| compound | symmetry | case | functional | remark | result | lab value |
|---|---|---|---|---|---|---|
| RaZn7Sc16O32 | P-43m | - | r2SCANh | - | net spin moment 0.0 μB/atom | - |
| Ru2AlSi | P4/mmm, no. 123 | - | DFT-r2SCAN | - | formation energy per atom -0.8 eV/atom | - |
| ZnAl3SnN5 | I-4, no. 82 | (101) facet | DFT-r2SCAN | may be polar | surface energy γ 2.4 J/m² | - |
| Li2PtSb | F-43m | - | r2SCAN+rVV10 | - | ρ 8.85 g cm⁻³; energy above the convex hull of competing phases -24 meV atom⁻¹; E_coh 3.75 eV/atom; density of states at the Fermi level 0.30 per eV per atom | - |
| PdSi | P2_13, no. 198 | - | DFT-r2SCAN | - | computed band-gap energy 0.0 eV | PdSi (B31, Pnma): band gap = 0 eV (a metal, no gap) |
| Nb4WCN4 | C2, no. 5 | - | DFT-r2SCAN | - | K_0 342 GPa | - |
| SrTm2O4 | Cmcm, no. 63 | - | DFT-r2SCAN | - | formation energy per atom -3.7 eV/atom | - |
| CaZnPbAs2 | R-3m | - | rev-vdW-DF2 | - | formation energy per atom -0.6 eV/atom | - |
| Ca3Zn3Al10Te20 | P1, no. 1 | - | DFT-HSE06 | - | computed minimum direct band gap 2.20 eV | - |
| Rh3In5GaTe | Fmm2, no. 42 | - | RPBE | +0.38 eV and −0.02 eV on other faces | energy of oxygen adsorption with the revised Perdew–Burke–Ernzerhof (RPBE) functional 0.76 eV | - |
| MoC | I41md | (103) surface | DFT-r2SCAN | - | surface energy γ 3.5 J/m² | - |
| Pb3SnTe4 | P4/mmm, no. 123 | - | DFT-HSE06 | - | computed minimum direct band gap 0.65 eV; computed E_gap with SO coupling 0.00 eV | - |
| chalcopyrite Ga0.5Al0.5N | - | - | r2SCAN+rVV10 | - | modulus of rigidity 121 GPa; Young's modulus 304 GPa | - |
| LiTa3Os4 | Im-3m, no. 229 | (100) facet | DFT-r2SCAN | - | WF 3.4 eV | - |
| AlWO4 | P2_1/c, no. 14 | - | r2SCAN+U, at 300 K with vibrations | - | atomic volume at 300 K with phonon contributions (r2SCAN+U) 9.98 Å3/atom | AlWO4 (C2/m): volume = 9.78 Å³/atom (diffraction) |
| CdIn2GeN4 | I-42m, no. 121 | - | DFT-HSE06 | - | computed minimum direct band gap 1.19 eV; ρ 6.87 g cm⁻³; energy above the convex hull of competing phases 82 meV atom⁻¹ | - |